At the HSE06 with independent particles level, In$_6$S$_7$ [P2$_1$/m] (wavelength: 2000) shows an α at 2000 nm based on the HSE06 electronic structure of 0 per μm and an ε$_∞$ (HSE06-IPA) of 8.09.
At the r2SCAN level, Sr$_3$(BO$_3$)$_2$ [R$\bar{3}$c] (remark: without LO-TO splitting) shows a maximum zone-center phonon frequency (no LO-TO splitting) of 1241 1/cm.
According to PBEsol, BaZn$_2$O$_3$ [Cmc2$_1$] has a ρ of 5.94 g cm⁻³ and an energy relative to the most stable decomposition products of 8 meV/atom.
At the r2SCAN+rVV10 level, Ti$_4$SnSe$_8$ [R$\bar{3}$m] shows a theoretical E$_g$ of 0.00 eV.
At the Meep, on r2SCAN level, B2 ScCd shows an ER of the wire-grid polarizer (WGP) at 365 nm of 20.1 dB and a WGP transmission T (λ = 365 nm) of 65 %.
At the r2SCAN level, the (021) surface of Rh2HfSi [Cmcm] shows a surface energy per unit area of 2.19 J/m^2.
According to Boltzmann equation in PET-MAD, on a structure that the potential relaxed and DFT didn't, ZrOTe [P4/nmm] (temperature: 300) has a wave-like tunneling fraction of κ$_L$ at 300 K from the Boltzmann transport equation with a machine learning potential of 1.09 %, a relative weight of the four-phonon channel in the scattering of phonons that carry heat, from MLIP-based Boltzmann transport at 300 K of 6.6 %, a MLIP-BTE mean free path Λ$_{50}$ at 50% thermal conductivity accumulation at 300 K of 82.8 nm, an aa component of the lattice thermal conductivity tensor at 300 K (phonon Boltzmann equation, ML interatomic potential) of 12.59 W m⁻¹ K⁻¹, a lattice contribution to the thermal conductivity along b at 300 K (Boltzmann transport, ML interatomic potential) of 12.59 W m⁻¹ K⁻¹ and a lattice thermal conductivity along [001] at 300 K obtained by solving the BTE with MLIP force constants of 0.97 W m⁻¹ K⁻¹.
At the HSE06 with spin-orbit coupling where it matters, at 300 K level, ZnSb$_2$F$_8$ [C2/m] shows a HSE06 electron DOS mass of 2.70 m0.
At the r2SCAN level, bronze-phase TiO$_2$ shows a ρ of 3.72 g cm⁻³, an energy relative to the most stable decomposition products of -149 meV/atom and a cohesive energy (E$_{coh}$) of 6.78 eV per atom. As measured, it has a density of 3.73 g/cm³ (TiO2(B), monoclinic). As measured, TiO2 (phase not stated) has a cohesive energy of 6.45 eV per atom (heats of formation).
According to Boltzmann equation in the hybrid HSE06, Ag$_6$(TeO$_6$)(O$_2$) [R$\bar{3}$] has a mean fractional phonon linewidth ⟨Γ/ω⟩ at T = 300 K from HSE06 of 10.3 %.
At the r2SCAN with independent particles and HSE06's gap, at long wavelengths level, Na$_2$Ti$_6$O$_{13}$ [C2/m] (gap: HSE06, wavelength: 589, thickness: 500) shows a zero-frequency IPA refractive index n(0) of 2.10 and an independent-particle birefringence Δn in the long-wavelength limit of 0.109.
According to r2SCAN+rVV10, B3 SrSe has a ρ of 3.37 g cm⁻³ and a cohesive energy (E$_{coh}$) of 4.33 eV per atom. In experiments on SrSe (Fm-3m), the cohesive energy is 776 kJ/mol, or 4.02 eV per atom (heats of formation). In experiments on SrSe (phase not stated), the density is 4.54 g/cm³ (cubic).
According to r2SCAN+rVV10, PdGeSe [P2$_1$3] has a modulus of rigidity (G) of 58 GPa and a tensile modulus of 149 GPa.
According to r2SCAN, with independent particles, Au$_2$Al$_2$Sn [P6$_3$/mmc] has a film extinction coefficient at 193 nm of 1.75, a n (film, λ = 193 nm) of 0.91 and a thickness for OD 3 at 193 nm of 65 nm.
According to r2SCAN, Magnéli phase V$_8$O$_{15}$ has a modulus of rigidity (G) of 96 GPa and a tensile modulus of 249 GPa.
According to r2SCAN+rVV10, SnSb$_3$ [R$\bar{3}$m] has a modulus of rigidity (G) of 20 GPa and a tensile modulus of 51 GPa.
According to r2SCAN+rVV10, the (112) In$_2$BiAs surface [P$\bar{4}$m2] has an ionization potential (IP) of 4.54 eV.
According to r2SCAN, β-BiNbO$_4$ has a K$_0$ of 88 GPa.
According to r2SCAN, GaAl$_2$P$_3$ [Imm2] has a ρ of 2.93 g cm⁻³, an energy relative to the most stable decomposition products of 3 meV/atom and a cohesive energy (E$_{coh}$) of 4.03 eV per atom.
According to Meep, on r2SCAN, Fe$_3$GaSi$_2$ [P$\bar{3}$m1] has an ER of the wire-grid polarizer (WGP) at 365 nm of 23.6 dB and a WGP transmission T (λ = 365 nm) of 65 %.
At the r2SCAN level, cubic ZnIn2S4 [Fd-3m] shows a total magnetic moment per atom of 0.00 μB/atom.
According to HSE06+D3, GaS [R-3m] has a theoretical minimum direct band gap of 2.58 eV, a ρ of 4.04 g cm⁻³ and an energy relative to the most stable decomposition products of 6 meV/atom. As measured, GaS (3-layer polytype, R-3m) has a band gap of 2.55 eV (film, room-temperature photoluminescence). As measured, GaS (P63/mmc) has a density of 3.8 g/cm³.
At the Boltzmann equation in r2SCAN, with Mg's mass set to 65.4 level, MgBe$_2$Se$_3$ [Cc] (temperature: 300, mass of: Mg, mass: 65.4) shows a share of κ$_{lat}$ due to interband phonon tunnelling at 300 K (r2SCAN, Boltzmann equation, mass substitution on one element) of 1.19 %, a four-phonon scattering fraction for heat-carrying modes at 300 K from the Boltzmann transport equation with r2SCAN and an altered atomic mass for one element of 5.4 %, a κ-weighted median phonon MFP at 300 K with mass substitution on one element (Boltzmann transport, r2SCAN meta-GGA) of 140.3 nm, a r2SCAN phonon thermal conductivity in the a direction at 300 K from Boltzmann transport theory with one element's mass artificially altered of 12.95 W m⁻¹ K⁻¹, a phonon thermal conductivity along the b axis at T = 300 K from r²SCAN Boltzmann transport calculations with the mass of one atomic species modified of 12.40 W m⁻¹ K⁻¹ and a κ$_{ph}$ ∥ c (300 K, phonon BTE, DFT-r2SCAN, modified mass for one element) of 12.55 W m⁻¹ K⁻¹.
According to Boltzmann equation in r2SCAN, La$_3$Ga$_5$O$_{12}$ [Ia$\bar{3}$d] has a mean relative phonon linewidth at 300 K (r2SCAN) of 1.9 %.
According to r2SCAN, IrSi [P213] has a ρ of 13.81 g cm⁻³, a cohesive energy (E$_{coh}$) of 6.50 eV per atom and a density of states at the Fermi energy of 0.07 per eV per atom. Experimentally, IrSi (Pnma) has a density of 13.065 g/cm³ (X-ray).
According to HSE06, ScInTe$_3$ [R3m] has a theoretical minimum direct band gap of 1.76 eV.
At the MPB, on r2SCAN with the gap of HSE06 level, M-LiTa$_3$O$_8$ shows a smallest distance between the centers of two waveguides for 633 nm light of 930 nm.
At the PBEsol level, Co2Si-type Sr$_2$Ge (carriers: electrons, per-atom: 0.1) shows a SC transition temperature (electron-doped, 0.1 e⁻/atom) of 0.3 K, a superconducting transition temperature from anisotropic theory with 0.1 added electrons per atom of 0.3 K, an EPC constant λ for n-type doping of 0.1 electrons/atom of 0.39 and an α²F-weighted log-average phonon energy with 0.1 extra electrons per atom of 7.8 meV.
At the Boltzmann equation in r2SCAN level, uklonskovite (NaMg(SO$_4$)F·2H$_2$O) shows a mean fractional phonon linewidth at T = 300 K from r²SCAN Boltzmann transport calculations of 8.81 %.
According to a fit to the RPA's screening (on r2SCAN's bands), AgCd2AlO4 [I-42m] has an inverse screening length of 1.35 Å⁻¹.
According to Boltzmann equation in r2SCAN, ordered Mg$_{0.75}$Zn$_{0.25}$S [P$\bar{4}$3m] has a fractional contribution of intermode tunnelling to κ$_{ph}$ at T = 300 K from the phonon Boltzmann equation in r2SCAN of 1.52 %, a max/min LTC anisotropy at 300 K (DFT-r2SCAN + BTE) of 1.00, a lattice contribution to the thermal conductivity along the least conducting axis at 300 K, calculated by solving the BTE with the r²SCAN functional of 17.73 W m⁻¹ K⁻¹, a mean fractional phonon linewidth at T = 300 K from r²SCAN Boltzmann transport calculations of 0.78 % and an average κ$_L$ (r2SCAN, 300 K) of 17.73 W m⁻¹ K⁻¹.
According to G0W0 from r2SCAN, SbAs$_3$Te$_6$ [Cm] has an electron energy at the onset of rapid impact ionization from G0W0 of 2.74 eV, a G0W0 onset energy for rapid impact ionization by hot holes of 2.5 eV, a G0W0 quasiparticle lifetime of electrons 15 eV above the conduction band minimum of 0.45 fs and a theoretical G0W0 band gap used for the impact ionization rates of 0.70 eV.